Simulation summary

With PBEsol, we obtain for SrAl2ZrO6 in R32 (at 12 GPa) an atomic volume of 9.6 A^3/atom.
With SCAN, we obtain for trigonal PbGe in No. 164 an atomic volume of 31.7 A^3/atom.
Calculations on tetragonal iron trigallide in No. 136 ((001) biaxial strain, ε = -1.5%) with PET-MAD-S 1.6+D3(BJ) (machine-learned potential) yield an atomic volume of 15.1 A^3/atom. Experimentally, unstrained FeGa3 (P42/mnm) has a volume of 16.07 Å³/atom (diffraction).
Calculations on rocksalt vanadium monocarbide with SCAN yield an atomic volume of 8.9 A^3/atom. Measurements on it find a volume of 9.14 Å³/atom (diffraction).